With r²SCAN+rVV10, we obtain for BiTeI (bismuth telluroiodide) (space group Pnma) a density of 6.87 g/cm³, an energy above competing phases of 34 meV/atom and a cohesive energy of 2.52 eV/atom. Experiment gives BiTeI (P3m1) a density of 6.91 g/cm³.

Calculations on MgWO4 (magnesium tungstate) (space group C2/m) with r²SCAN+rVV10 yield a formation energy of -2.6 eV per atom. When MgWO4 (P2/c) is measured, the formation enthalpy is -345.2 kcal/mol (298 K).

Calculations on Cs2LaI3Br2 (space group Cmcm) with r²SCAN, of the electrons alone, at long wavelengths yield a refractive index of 1.871 and a birefringence of 0.120.

Calculations on Na2AgSb (space group Cmcm) with r²SCAN+rVV10 yield a calculated Kane energy of the transition across the least direct gap of 1.02 eV and a calculated height of the onset of absorption above the band gap of 0.43 eV.

With r²SCAN+rVV10, we obtain for MgHgAsO4 (space group P-1) a calculated band gap of 3.2 eV.

Calculations on the silver molybdenum telluride AgMo3Te3 (space group P63/m) with r²SCAN+rVV10 yield a formation energy of -0.2 eV per atom.

Calculations on PbC4O4 (space group C2/m) with DFT-r2SCAN yield a formation energy of -0.7 eV per atom.

Calculations on YTeCl (space group C2/m) with r²SCAN+rVV10 yield a density of 4.28 g/cm³ and a cohesive energy of 4.77 eV/atom.

Calculations on Cu2O (cuprous oxide) (space group Pn-3m) with DFT-HSE06 yield a calculated band gap of 2.0 eV. In experiments on Cu2O (Pn-3m), the band gap is 2.17 eV (cuprite).

Calculations on Ga2O3 (gallium oxide) (space group Cmc21) with r²SCAN, of the electrons alone, at long wavelengths yield a refractive index of 1.981 and a birefringence of 0.035. Experiment gives Ga2O3 (β, C2/m) a refractive index of 1.95 (at 589 nm).

Calculations on Pb2BrF3 (space group C2/m) with DFT-HSE06 yield a calculated least direct gap of 4.63 eV.

Calculations on KAgI2 (potassium diiodoargentate) (space group C2/c) with DFT-HSE06 yield a calculated band gap of 3.5 eV.

Calculations on Li2Mg2In3P5 (space group I-4m2) with r²SCAN, static, by perturbation theory yield a powder-averaged static d of 42.60 pm/V and a largest static d for like polarisations of 58.21 pm/V.

With DFT-r2SCAN, we obtain for the Sc-V-Ni compound ScVNi6 (space group P63/mmc) a volume of 12 Å³ per atom.

With r²SCAN+rVV10 with independent particles and HSE06's gap, where absorption reaches 1 per μm, we obtain for the indium gallium selenide InGa2Se3 (space group C2/m) a photon energy at which absorption reaches 1 per μm of 1.61 eV.

With HSE06, on the structure from r²SCAN, we obtain for SrTa2O6 (strontium metatantalate) (space group P-31m) an electronic permittivity in HSE06 of 3.57.

Calculations on the Sc-Tc-Al compound Sc2TcAl (space group Fm-3m) with DFT-PBEsol yield a logarithmic mean energy of the phonons that couple of 18.0 meV and a product of λ and the phonons' mean square energy of 165 meV².

Calculations on LiOH (lithium hydroxide) (space group P4/nmm) with DFT-r2SCAN yield a density-of-states mass of the electrons of 0.68 mₑ, an electron mass in the lightest direction of 0.68 mₑ, an electron mass in the heaviest direction of 0.72 mₑ, an electrons' distance to the next band at their edge of 2.38 eV, a density-of-states mass of the holes of 5.39 mₑ and a hole mass in the lightest direction of 3.15 mₑ.

With DFT-r2SCAN, we obtain for V2S5 (vanadium pentasulfide) (space group C2/m) (remark: the magnetic order is undecided) a largest atomic moment of 0.58 μB, a magnetisation of 0.00 T, a size of the spin polarisation at Fermi level of 0.0 % and a lead of parallel spins over the best other order of -1 meV per magnetic atom.

With DFT-r2SCAN, we obtain for LaAgO2 (space group R-3m) a formation energy of -2.2 eV per atom.

Calculations on the strontium calcium oxide SrCaO2 (space group R-3m) with DFT-r2SCAN yield an electron effective mass of 0.55 electron masses.

With r²SCAN fit to orders, Monte Carlo, we obtain for CrSeI (space group P42/mmc) (transition: Curie) a Curie temperature by the fit to orders of 168 K.

Calculations on LiCd2BrCl4 (space group Cm) with r²SCAN+D4 yield a formation energy of -1.5 eV per atom.

With r²SCAN+rVV10, we obtain for MgV2O6 (magnesium metavanadate) (space group C2) a volume of 16 Å³ per atom. Experimentally, MgV2O6 (C2/m) has a volume of 11.28 Å³/atom (diffraction).